r2SCAN run on AuGa7 (No. 225) finished: average volume per atom = 17.6 Å^3/atom
BEEF-vdW run on NiGa2S4 (No. 12) finished: average volume per atom = 20.7 Å^3/atom
PBEsol run on SrAuZnGa2 (I-4m2) finished: average volume per atom = 20.3 Å^3/atom
PET-OMat-S+D3(BJ) (machine-learned potential) run on B3N2As (I-4m2), at 7.5 GPa finished: average volume per atom = 7.8 Å^3/atom
PBEsol run on BaSrAu (No. 10) finished: average volume per atom = 43.8 Å^3/atom
vdW-DF2 run on CoPt3O6 (No. 65) (remark: not the ground state) finished: average volume per atom = 12.3 Å^3/atom
r2SCAN+D3(BJ)-ATM run on half-Heusler TiPtGe (F-43m), +1.5% uniaxial strain along [110] finished: average volume per atom = 17.5 Å^3/atom
PBEsol+U run on AgZnPO4 (No. 82), -0.8% isotropic strain within the (001) plane finished: average volume per atom = 14.0 Å^3/atom; vs measured: unstrained AgZnPO4 (P21/c): volume 14.08 Å³/atom (296 K, diffraction)
LDA run on Al4PAsSb2 (No. 8) finished: average volume per atom = 24.6 Å^3/atom
r2SCAN run on V2H (No. 21) finished: average volume per atom = 9.7 Å^3/atom
SevenNet-0 (machine-learned potential) run on MgSnBr6 (R-3), +1.5% biaxial strain in the (0001) plane finished: average volume per atom = 31.5 Å^3/atom
r2SCAN run on KAlO2 (P63/mmc) finished: average volume per atom = 11.1 Å^3/atom; vs measured: KAlO2 (Pbca): volume 14.35 Å³/atom (300 K, diffraction)
GAM run on ordered CaSe0.25Te0.75 (No. 65) finished: average volume per atom = 32.6 Å^3/atom
PET-MAD-S 1.6 (machine-learned potential) run on KIn3F4 (No. 6) finished: average volume per atom = 20.2 Å^3/atom
MS1 run on Ga2AsSb (P3m1), -1.2% uniaxial strain along [11-20] finished: average volume per atom = 25.8 Å^3/atom
r2SCAN run on KNa2CdH5 (No. 71) finished: average volume per atom = 14.7 Å^3/atom